First-principles data

With DFT-PBE, we obtain for rhombohedral Bi1 La1 O6 Sc2 in R32 a length of lattice vector a of 5.785 Å, a c of 13.95 Å, a crystallographic density D_x of 6.578 g/cm3 and a mean NN distance of 2.153 Å. With DFT (LDA), we obtain for orthorhombic ordered Pd2Ge0.75Si0.25 in Pmm2 (under an applied pressure of 8 GPa) a density of states within about 0.4 eV of the Fermi energy of 0.418 states/eV per atom. With DFT (LDA), we obtain for tetragonal As2 Ca1 Ir2 in I4/mmm (lattice fixed to that of CaCo2As2) a density of states within about 0.2 eV of the Fermi energy of 0.486 states/eV per atom. With DFT-PBEsol, we obtain for AlB2-type LuB2 a crystallographic density D_x of 9.999 g/cm3, a mean NN distance of 2.104 Å, a length of lattice vector a of 3.213 Å, a c of 3.651 Å and a ⟨d⟩ from the Lu site to its 12 NNs of 2.603 Å. Measurements on it find a density of 9.76 g/cm³ (AlB2 type, calculated from lattice constants) and a = 3.246, c = 3.704 Å (hexagonal). With DFT-PBEsol, we obtain for Ca4Bi2O in I4/mmm a length of lattice vector a of 4.699 Å, a c of 16.36 Å, a crystallographic density D_x of 5.463 g/cm3, a mean NN distance of 2.686 Å, a d_min(Bi–first shell) of 3.213 Å and a longest Bi bond length in the first coordination shell of 3.342 Å. As measured, it has a = 4.719 Å. With DFT-PBEsol, we obtain for rhombohedral ordered Sn0.125Si0.875 in R3 (-4.5% biaxial (11-20) strain at constant perpendicular cell length) a mean NN distance of 2.332 Å, a d_min(Si–first shell) of 2.284 Å and a longest Si bond length in the first coordination shell of 2.541 Å. Calculations on orthorhombic ordered Hf0.6Zr0.4N in Immm (under uniaxial strain of -1.5% in the [010] direction) with DFT-PBEsol yield a cell volume per atom of 11.4 Å3/atom. Calculations on rhombohedral ordered Sc0.5Ga0.5N in R-3m with DFT-r2SCAN (remark: doubtful: it includes the strain energy of another functional's geometry) yield a formation energy per atom of -1.18 eV per atom. Calculations on monoclinic ordered SiS0.5Se1.5 in C2 with PET-OMat-S (machine-learned potential) yield a formation energy per atom of -0.47 eV per atom. Calculations on rhombohedral ordered Al0.8In0.2N in R-3m with MACE-MPA-0 (machine-learned potential) yield a cell volume per atom of 9.3 Å3/atom. With DFT-PBE, we obtain for hexagonal CsMgCl3 (-4.5% biaxial (0001) strain at constant perpendicular cell length) a lowest zone-center optical phonon frequency (negative if imaginary) of 36.54 1/cm. With DFT-PBE, we obtain for monoclinic O9 Pb3 Sn1 Ti2 in Pm (uniaxial strain ∥ [010]: +1.6%, transverse dimensions constant) (remark: doubtful) a directional harmonic mean hole mass ⟨1/m_h*⟩⁻¹ of 0.714 m0. With PET-MAD-S 1.6 (machine-learned potential), we obtain for ZrO2 in Pca21 (+3% uniaxial strain along [010], other dimensions held) an energy relative to the unstrained structure of 12.52 meV/atom and a longitudinal stress in uniaxial tension (+) or compression (−) of 11.54 GPa. With MACE-MPA-0 (machine-learned potential), we obtain for HfW2MoN4 in P-3m1 (+3% biaxial strain in the (10-10) plane, other dimensions held) an energy relative to the unstrained structure of 44.80 meV/atom and a half-trace of the in-plane stress tensor (compression negative) of 20.86 GPa. With DFT-PBE, we obtain for MnP-type NiSi in Pnma a formation energy per atom of -0.50 eV per atom. Measurements on it find a formation enthalpy of -20.6 kcal/mol (298 K). Calculations on tetragonal ordered PbSnTe0.5S0.5Se in P4/mmm (+1.5% isotropic strain within the (100) plane) with r²SCAN+rVV10 yield an energy relative to the unstrained structure of 3.725 meV/atom and a half-trace of the in-plane stress tensor (compression negative) of 1.329 GPa.